DFT results

| compound | symmetry | functional | result | experiment |
|---|---|---|---|---|
| Al3CaEuO7 | #4 | DFT (r2SCAN) | m(Eu) 5.98 Bohr magnetons | - |
| Rb2NaScAt6 | Fm-3m | r²SCAN with spin–orbit coupling | valence-band spin splitting Δv 0.00 meV; valence-band spin-splitting constant 0.00 eV Å; conduction-band spin splitting 0.00 meV; CB spin-splitting coefficient α 0.00 eV Å | - |
| Br5Na2Sc | #63 | r²SCAN+rVV10 shifted to the HSE06 gap | direct absorption onset at α = 1 μm⁻¹ 4.36 eV; calculated absorption threshold measured from the band-gap energy 0.22 eV; direct absorption onset at α = 10 μm⁻¹ 4.68 eV; optical absorption coefficient for vertical transitions at a wavelength of 589 nm 0.00 per μm; limiting efficiency of a 0.5-micrometre-thick solar cell based on the direct absorption spectrum 0.0 % | - |
| dichromium tritelluride | #148 | r²SCAN+rVV10 | μ_0M_s 0.56 T; spin polarization of the density of states at the Fermi level 77 % | CrTe1.5 (alloy, P-31c): saturation moment per atom = 0.72 μB (5 K, magnetisation isotherm) |